DFT results

formula & space group & system & functional & calculated VBM–CBM gap [eV] & measured \\
\hline
La$_{2}$ScAlO$_{6}$ & P4/mmm, #123 & - & r2SCANh & 4.21 & - \\
Ba$_{3}$HfSn$_{2}$O$_{9}$ & P4/mmm, #123 & keeping the Sr$_{3}$HfSn$_{2}$O$_{9}$ lattice & HSE06@PBE & 3.84 & - \\
Zr$_{2}$SnC MAX phase & - & - & revTPSS & 0.00 & - \\
O3-type NaCrS$_{2}$ & - & - & PBE & 1.14 & - \\
ordered Hf$_{0.5}$Zr$_{0.5}$O$_{2}$ & P$\bar{4}$m2, #115 & uniaxial strain ∥ [001]: -3%, transverse dimensions constant & PW91 & 4.05 & - \\
In$_{3}$P$_{2}$As & I$\bar{4}$m2, #119 & - & PBE0 & 1.37 & - \\
PbB$_{2}$SnO$_{6}$ & R$\bar{3}$, #148 & - & HSE06@PBE & 4.78 & - \\
MnSnNSb & P3m1 & - & PBEsol & 0.00 & - \\
Li$_{2}$PbMgP$_{2}$O$_{8}$ & P$\bar{3}$, #147 & [11$\bar{2}$0] axis strained uniaxially by +0.8% & HSE06@PBE & 6.42 & - \\
AlSb & - & keeping the GaSb lattice & B3PW91 & 2.28 & unstrained AlSb (F-43m): band gap = 1.6 eV \\
alpha-Si3N4 & P31c & -2.4% biaxial strain in the (0001) plane & GFN1-xTB (tight binding) & 5.16 & unstrained Si3N4 (P31c): optical gap = 5.6 eV (powder, diffuse reflectance edge) \\
HfSi2O6 & C222 & - & LDA & 4.79 & - \\